* Al2TeSe in R3m: optB86b-vdW m_h* (harmonic average over directions) 0.348 m_e
* D03 Fe₃Ge: MACE-MPA-0 (machine-learned potential) atomic volume 12.0 Å³ per atom [expt.: Fe3Ge (P63/mmc): volume 12.21 Å³/atom (diffraction)]